According to r2SCAN+U, TaV3O6 in R3 has a calculated smallest valence-to-conduction band separation at the same k-point of 0.54 eV.
According to r²SCAN, ReNi4 in I4/m has a volumetric mass density of 12.53 g/cm3, a cohesive energy of the solid of 5.26 eV per atom and a density of states at the Fermi level of 0.525 per eV per atom.
At the r²SCAN level, hexagonal HfRuP shows a shear modulus of elasticity of 100 GPa and a Young's modulus of elasticity of 263 GPa.
According to GGA-PBE, CuPtO2 in Pmna has a volumetric mass density of 9.88 g/cm3, an energy relative to competing phases of 2 meV/atom and a cohesive energy of the solid of 4.31 eV per atom.
At the r²SCAN level, CsMn2N2 in I4/mmm shows a ferromagnetic stabilization energy relative to the lowest competing magnetic order of -312 meV per magnetic atom.
At the r²SCAN level, Ba3(BO3)2 in R-3c shows an enthalpy of formation of -3.02 eV per atom.
According to r²SCAN, CaIrBO5 in C2/c has a cell volume per atom of 10.4 Å³ per atom.
At the r²SCAN level, ThFe2SiC in Cmcm shows a magnetic moment of 0.00 μ_B/atom.
At the r2SCAN+rVV10 level, CuHgInI6 in C2 shows an enthalpy of formation of -0.38 eV per atom.
At the r²SCAN level, tellurite (TeO2) shows a cell volume per atom of 15.9 Å³ per atom. As measured, TeO2 (Pbca) has a volume of 15.36 Å³/atom (diffraction).
According to r²SCAN, ThNiSb in Pnma has a cell volume per atom of 22.9 Å³ per atom.
At the HSE level, Li4CO4 in Cmcm shows a calculated band-gap energy of 7.80 eV.
According to r²SCAN, SrCd2Ge2 in I4/mmm has a cell volume per atom of 23.9 Å³ per atom. When it is measured, the volume is 24.18 Å³/atom (diffraction).
According to r²SCAN, CsSb2Se4 in P-1 has a magnetic moment of 0.00 μ_B/atom.
According to HSE, Cs2NiSe4 in C2/m has a calculated band-gap energy of 1.73 eV.
At the HSEsol level, K2WS4 in Pnma shows a magnetic moment of 0.00 μ_B/atom.